First-principles data

ordered K0.5Na0.5I (R-3m, #166), (11-20) face, slab thickness = 7.1 Å
functional: PBE+D4
remark: doubtful: it includes the strain energy of another functional's geometry
surface energy σ: 0.24 J/m²

BiTaO4 (I41/amd, #141), (110) face, slab thickness = 5.3 Å
functional: DFT (PBE)
ionization energy: 7.46 eV

InSbNi2O6 (R3, #146)
functional: r2SCAN+rVV10
remark: not the ground state
maximum atom-resolved spin moment: 1.677 μ_B
experiment: ordered moment = 1.89 μB (for Ni, at 1.7 K, by neutron diffraction, on a powder)

ordered InP0.6As0.4 (Cm, #8), neutral Vac_P (site 1 of 2), 30-atom supercell, elemental reference states
functional: DFT (PBEsol)
E_form: 2.50 eV

HfTaO4 (P4/mmm, #123)
functional: PW91
D(E) averaged from about 0.2 eV below to about 0.2 eV above EF: 0.717 states/eV per atom

B19 WIr (Pmma), (100) surface, 6.7 Å film
functional: DFT (PBEsol)
surface energy σ: 3.10 J/m²

A15 Nb3Ge (Pm-3n), Bi substituting for Ge, 12.5% Bi
functional: r2SCAN meta-GGA
unit-cell edge length a: 5.173 Å
average distance from the impurity site to the 12 nearest atoms: 2.978 Å
relative change in volume per atom: 1.651 %

In2AlSb3 (P3m1, #156), (11-20) face, slab thickness = 4.5 Å
functional: DFT-LDA
ionization energy: 5.09 eV

ZrTiSi4 (F222), (110) surface, 4.3 Å film
functional: DFT (PBE)
E_vac − EF: 3.56 eV

CuCrSe2 (R3m, #160), (11-20) face, slab thickness = 7.3 Å
functional: DFT-LDA
E_vac − EF: 4.87 eV

Ir2PtPdSi4 (Pm, #6)
functional: r2SCAN meta-GGA
D(E) averaged from about 0.4 eV below to about 0.4 eV above EF: 0.171 states/eV per atom

vacancy-ordered double perovskite Rb2SnBr6, neutral Vac_Sn, 36 atoms per supercell
functional: HSE06 hybrid DFT
remark: doubtful: the cell's symmetry or starting geometry may have kept it from a lower structure
calculated largest energy gap near the Fermi level: 1.129 eV
calculated occupied-unoccupied gap: 0.563 eV
total spin magnetic moment of the cell: 4 μ_B
maximum atom-resolved spin moment: 0.469 μ_B

GaAlNP (P3m1, #156), neutral Al_Ga, 36-atom supercell, elemental reference states
functional: PET-OMat-S (machine-learned potential)
E_form: -1.21 eV

CoCuAl3 (P3m1)
functional: EAM (force field)
mean atomic volume: 15.7 Å^3/atom

ordered Sn0.25Si0.5Ge0.25O2 (C2, #5)
functional: r2SCAN meta-GGA
polycrystalline shear modulus in the Voigt-Reuss-Hill approximation: 23.40 GPa
Hill-averaged Young's modulus: 46.96 GPa
maximum zone-centre vibrational frequency of the computational cell: 1101 cm⁻¹
enthalpy of mixing ΔH_mix from the C2 end members SnSi3O8 and SnGe3O8: 9.034 meV per atom

ordered In0.25Ga0.25Al0.5Sb (Cm, #8), (010) face, slab thickness = 11.0 Å
functional: HSE06 hybrid DFT
ionization energy: 5.13 eV